{"compound": "Nb5Au", "space_group": "C2/m", "method": "PET-MAD-S 1.6 (machine-learned potential)", "remark": "without LO-TO splitting", "ω_max(Γ) [cm^-1]": 213}
{"compound": "intermetallic Pd7Au2", "space_group": "P-31m", "method": "DFT-PBEsol", "remark": "without LO-TO splitting", "ω_max(Γ) [cm^-1]": 202}
{"compound": "Cl", "space_group": "Cmce", "system": "at 1.5 GPa", "method": "DFT (LDA)", "remark": "without LO-TO splitting", "ω_max(Γ) [cm^-1]": 436, "observed": "Cl (Cmce) at ambient pressure: highest zone-centre phonon = 540 cm⁻¹ (15 K, Raman spectroscopy)"}
{"compound": "beta-Cu2BaS2", "method": "MACE-MPA-0 (machine-learned potential)", "remark": "without LO-TO splitting", "ω_max(Γ) [cm^-1]": 256}
{"compound": "intermetallic Pd2CuSn", "space_group": "P4/mmm", "method": "vdW-DF3-opt1", "remark": "without LO-TO splitting", "ω_max(Γ) [cm^-1]": 205}
{"compound": "PbCd4S5", "space_group": "R3m", "method": "PET-OMat-S (machine-learned potential)", "remark": "without LO-TO splitting", "ω_max(Γ) [cm^-1]": 285}
{"compound": "intermetallic Mg2Ni", "space_group": "Fm-3m", "method": "DFT (r2SCAN)", "remark": "without LO-TO splitting", "ω_max(Γ) [cm^-1]": 276}
{"compound": "scandium silver selenide ScAgSe2", "space_group": "P3m1", "method": "MACE-MPA-0 (machine-learned potential)", "remark": "without LO-TO splitting", "ω_max(Γ) [cm^-1]": 243}
{"compound": "CuLaSb2O7Cl", "space_group": "P4/mmm", "method": "SevenNet-l3i5 (machine-learned potential)", "remark": "without LO-TO splitting", "ω_max(Γ) [cm^-1]": 906}
{"compound": "manganese copper nickel selenide Mn2CuNiSe4", "space_group": "P-42m", "method": "MACE-MPA-0 (machine-learned potential)", "remark": "without LO-TO splitting", "ω_max(Γ) [cm^-1]": 229}
{"compound": "HfTiIn4Al6", "space_group": "I-42m", "method": "DFT-PBEsol", "remark": "without LO-TO splitting", "ω_max(Γ) [cm^-1]": 298}
{"compound": "intermetallic Zr3Ir2RhAl3", "space_group": "P-62m", "method": "PET-MAD-S 1.6 (machine-learned potential)", "remark": "without LO-TO splitting", "ω_max(Γ) [cm^-1]": 323}
{"compound": "Hf2BiAs", "space_group": "R-3m", "method": "PET-MAD-S 1.6 (machine-learned potential)", "remark": "without LO-TO splitting", "ω_max(Γ) [cm^-1]": 257}
{"compound": "rutile MgF2", "space_group": "P4_2/mnm", "system": "-3% biaxial strain in the (001) plane", "method": "CHGNet 0.3.0 (machine-learned potential)", "remark": "without LO-TO splitting", "ω_max(Γ) [cm^-1]": 478, "observed": "unstrained MgF2 (P42/mnm): highest zone-centre phonon = 515 cm⁻¹ (polarized Raman scattering at room temperature)"}
{"compound": "intermetallic HfPd9Ga2", "space_group": "P4/mmm", "method": "PET-MAD-S 1.6 (machine-learned potential)", "remark": "without LO-TO splitting", "ω_max(Γ) [cm^-1]": 212}
{"compound": "lithium scandium hafnium oxide LiScHf2O6", "space_group": "R3", "method": "DFT-PBEsol", "remark": "without LO-TO splitting", "ω_max(Γ) [cm^-1]": 768}